{"compound": "K2PbO3", "space_group": "Cmcm", "method": "GGA-PBE", "effective mass of electrons [m_0]": 0.46}
{"compound": "strontium lead fluoride SrPbF₄", "space_group": "R-3m", "method": "GGA-PBE", "unit-cell parameter a [Å]": 4.197, "c-axis lattice parameter [Å]": 20.51, "ρ [g/cc]": 5.903, "mean nearest-neighbor separation [Å]": 2.549, "shortest Sr–neighbor distance in the first coordination shell [Å]": 2.532, "longest Sr bond length in the first coordination shell [Å]": 2.558}
{"compound": "Al1 In3 P1 Sb3", "space_group": "R3m", "method": "PET-OMat-S (machine-learned potential)", "elastic stiffness c44 [GPa]": 23.23}
{"compound": "molybdenum titanium selenide MoTiSe₄", "space_group": "P-6m2", "method": "r²SCAN", "DOS within ~0.2 eV of EF [states/eV per atom]": 0.169}
{"compound": "sodium lanthanum zirconium oxide NaLaZr₂O₆", "space_group": "Fm-3m", "method": "PET-OMat-S (machine-learned potential)", "atomic volume [Å3/atom]": 14.2}
{"compound": "chromium(II) iodide (CrI₂)", "space_group": "P2₁", "method": "r2SCAN+D3(BJ)", "atomic volume [Å3/atom]": 33.3, "observed": "CrI2 (Cmc21): volume = 33.43 Å³/atom (diffraction)"}
{"compound": "Ba-Al-Sn compound Ba₄AlSn₃", "space_group": "Pmm2", "system": "+2.4% biaxial strain in the (001) plane", "method": "GGA-PBE", "DOS within ~0.2 eV of EF [states/eV per atom]": 0.547, "strain energy [meV per atom]": 7.237, "average in-plane stress (tensile positive) [GPa]": 1.250}
{"compound": "InGaP2", "space_group": "Pmmn", "method": "GGA-PBE", "DOS within ~0.2 eV of EF [states/eV per atom]": 0.381}
{"compound": "NbPCl", "space_group": "P-6m2", "system": "at 6 GPa", "method": "PBE+D3(BJ)", "volumetric strain [%]": -8.285}
{"compound": "ScInGeO", "space_group": "R-3m", "method": "r²SCAN", "formation energy from the elements [eV per atom]": -1.20}
{"compound": "yttrium aluminum nitride YAlN₂", "space_group": "P4/mmm", "method": "GGA-PBEsol", "hole conductivity effective mass (directional harmonic mean) [m_0]": 0.221, "Hill-averaged shear modulus GH [GPa]": 139.6, "polycrystalline Young's modulus (Hill) [GPa]": 335.2, "elastic stiffness c11 [GPa]": 376.7, "elastic stiffness c12 [GPa]": 76.61}
{"compound": "ordered Sn₀.₁₂₅Si₀.₈₇₅C", "space_group": "Pm", "system": "+6.75% shear strain between [010] and [001]", "method": "GFN1-xTB (tight binding)", "hole conductivity effective mass (directional harmonic mean) [m_0]": 1.079, "strain energy [meV per atom]": 16.76, "shear stress τ [GPa]": 6.901}
{"compound": "TiSn2S4Se2", "space_group": "P-3m1", "system": "+0.8% biaxial strain in the (0001) plane", "method": "PET-MAD-S 1.6+D3(BJ) (machine-learned potential)", "atomic volume [Å3/atom]": 23.1}
{"compound": "K2NiF4-type Sr₂MnO₄", "system": "+3.38% shear strain between [100] and [001]", "method": "LDA", "mean nearest-neighbor separation [Å]": 2.047, "shortest O–neighbor distance in the first coordination shell [Å]": 1.855, "longest O bond length in the first coordination shell [Å]": 1.928}
{"compound": "ordered Mg₀.₅Zn₀.₅O", "space_group": "R-3m", "system": "-1.6% biaxial strain in the (0001) plane", "method": "GGA-PBE", "unit-cell parameter a [Å]": 2.993, "c-axis lattice parameter [Å]": 14.95, "ρ [g/cc]": 5.227, "mean nearest-neighbor separation [Å]": 2.117, "shortest O–neighbor distance in the first coordination shell [Å]": 2.104, "longest O bond length in the first coordination shell [Å]": 2.157}
{"compound": "high-temperature clinopyroxene LiCrSi₂O₆", "system": "no spin", "method": "r2SCAN+rVV10", "atomic volume [Å3/atom]": 9.7, "observed": "LiCrSi2O6 (C2/c): volume = 10.15 Å³/atom (335 K, diffraction)"}